DFT results

DFT (PBEsol) predicts that CuMgPtSb [F-43m] has a N(E) within ~0.2 eV of EF of 0.306 states/eV per atom and a Fermi velocity averaged over the Fermi surface of 5.701 10⁵ m/s.
DFT-LDA predicts that CsHg2InSe4 [I222] (remark: doubtful) has a harmonic average of the effective mass of holes over crystal directions of 0.967 m₀.
PET-OMAD-S+D3(BJ) (machine-learned potential) predicts that B4PAsSb2 [R3m] (+0.5% uniaxial strain along [11-20]) has a lowest zone-center optical phonon frequency (negative if imaginary) of 74.88 cm^-1.
r2SCAN meta-GGA gives Li2BaCaAs2 [P-3m1] a volume of 23.6 Å3/atom.
QSGW predicts that NaInSnF6 [P312] has a calculated lowest direct band-gap energy E_dir of 7.333 eV.
rev-vdW-DF2 gives LaSI [R-3m] a formation energy from the elements of -2.17 eV per atom.
rMGGAC gives HfN [P63/mmc] a calculated energy band gap of 0.00 eV. When HfN (Fm-3m) is measured, the band gap is 0 eV (a metal, no gap).
PET-MAD-S 1.6 (machine-learned potential) gives ZrTa3Ge2 [I4mm] a second-order elastic constant C11 of 175.3 GPa, a second-order elastic constant C12 of 184.4 GPa, a second-order elastic constant C13 of 91.54 GPa, a second-order elastic constant C33 of 331.7 GPa and a second-order elastic constant C44 of 53.95 GPa.
r2SCAN+rVV10 gives Ge2TeSe4S2 [C2] (-1% uniaxial strain along [010]) a volume of 23.9 Å3/atom.
r2SCAN+D3(BJ) predicts that Ag2CuAsSe4 [I-4] has a formation energy from the elements of -0.11 eV per atom.
HSE06 hybrid DFT gives RbAgSe [P63/mmc] (with the lattice vectors of RbAgS) a mean nearest-neighbor separation of 2.873 Å and a mean distance between the selenium site and the 3 closest atoms of 2.540 Å.
r2SCAN meta-GGA gives Ge4SSe2Te [P4mm] a lowest zone-center optical phonon frequency (negative if imaginary) of -132.2 cm^-1.
HSE06 hybrid DFT predicts that KNaCdSnS4 [I-4] has a volume of 27.4 Å3/atom.
GLLB-SC predicts that HgCd2S2Se [I-4m2] has a harmonic average of the effective mass of holes over crystal directions of 0.228 m₀.
rev-vdW-DF2 predicts that L12 Pt3Sn [Pm-3m] ((001) plane strained biaxially by +2%) (remark: without LO-TO splitting) has a highest phonon wavenumber at q = 0 (without LO–TO splitting) of 167 cm^-1.
r2SCAN meta-GGA gives titanite-type CaGe2O5 [C2/c] ((001) plane strained biaxially by +1%) a static k value of 11.4. In the lab, unstrained CaGe2O5 (phase not stated) shows a static permittivity of 10.9 (ceramic, at 10 GHz).
DFT (PBEsol) predicts that Ti4C2SSe [P-6m2] has a lowest zone-center optical phonon frequency (negative if imaginary) of 147.8 cm^-1, a phonon-limited basal-plane resistivity at 300 K of 15.92 μΩ·cm, a ρph(300 K) along c of 19.32 μΩ·cm, an electron-phonon coupling strength λ of 0.106 and a 300 K electron mean free path of 20.75 nm.
MACE-MPA-0 (machine-learned potential) predicts that Nb5Ni [Cmmm] (+1% biaxial strain in the (001) plane) has a strain-induced change in total energy of 2.353 meV per atom and an average in-plane stress (tensile positive) of 2.196 GPa.
LDA (VWN) predicts that ScTiFe2Re2 [Imm2] has a N(E) within ~0.4 eV of EF of 1.095 states/eV per atom, a spin polarisation in the vicinity of the Fermi level of -1.54 % and a highest spin magnetic moment among all atomic sites of 1.505 μB.
HSE06 hybrid DFT gives rhombohedral double perovskite Ba2BiTaO6 ((10-10) plane strained biaxially by +1%) (remark: doubtful: the cells may differ in a second way, such as a distortion that only some of them made, so their differences needn't come from the stated change) a calculated energy band gap of 3.52 eV. In experiments on Ba2BiTaO6 (R-3), the band gap is 3.2 eV (film, 40 nm, optical absorption).
HSE06 hybrid DFT predicts that BaSb2O6 [P4/mmm] (remark: without LO-TO splitting) has a highest phonon wavenumber at q = 0 (without LO–TO splitting) of 943 cm^-1.
vdW-DF2 gives V8NiPd2Pt [C2/m] a formation energy from the elements of -0.16 eV per atom.
HSE06 hybrid DFT predicts that wurtzite InAs (-0.8% strain applied along the [0001] axis) has a volume of 28.3 Å3/atom. In the lab, unstrained InAs (F-43m) shows a volume of 27.79 Å³/atom (diffraction).
DFT (PBEsol) gives MgGePAs [I212121] (with the lattice vectors of MgSnPAs) (remark: doubtful) a static k value of 15.7.
PET-OMat-S+D3(BJ) (machine-learned potential) predicts that YScIn2N4 [Pmm2] (-3% strain applied along the [001] axis) has a strain-induced change in total energy of 10.62 meV per atom and a tension-positive uniaxial stress of -9.025 GPa.
DFT (PBEsol) predicts that Al3Ni2 [Cmmm] (remark: without LO-TO splitting) has a highest phonon wavenumber at q = 0 (without LO–TO splitting) of 373 cm^-1.
optB88-vdW gives ordered Zn0.5Hg0.5S [I-42d] a second-order elastic constant C44 of 28.22 GPa, a maximum phonon frequency at Γ (simulation cell) of 304.2 cm^-1, a ν (Hill average) of 0.347, a speed of sound (longitudinal, polycrystalline) of 3.909 km/s, a polycrystalline transverse sound velocity of 1.894 km/s and a θD from elastic constants of 221.3 K.
HSE06 hybrid DFT predicts that IrRhHgGa [F-43m] has a calculated energy band gap of 0.00 eV.
SCAN predicts that ordered MgSe0.5Te0.5 [P3m1] (at a pressure of 6 GPa) has a volume of 26.5 Å3/atom.
GFN1-xTB (tight binding) predicts that ordered Ge0.2Si0.8 [I-4m2] (at a pressure of 1.5 GPa) has a lowest zone-center optical phonon frequency (negative if imaginary) of 72.96 cm^-1.
DFT (PBEsol) predicts that L11 PtCu [R-3m] has a formation energy from the elements of -0.15 eV per atom.
rSCAN predicts that ordered Hf0.25Zr0.75C [Pm-3m] has a calculated energy band gap of 0.00 eV.